orthorhombic CaAg [Cmcm]
functional: r2SCAN
volume: 27 Å3/atom
experiment: volume = 27.05 Å³/atom (diffraction)

(100) monoclinic AgAu2In3O6 surface [C2/m]
functional: r2SCAN+rVV10
E_surf: 1.0 J m⁻²

cubic Na2Sn2W3O12 [I213]
functional: HSE06
computed energy gap: 4.1 eV

(100) NdInO3 perovskite surface, against: InP
functional: HSE06, as a correction to r2SCAN
remark: about 0.5 eV less on a face of like energy; 4f levels left out
ionisation energy calculated with HSE06: 6.78 eV
E_vac − EC (HSE06): 2.55 eV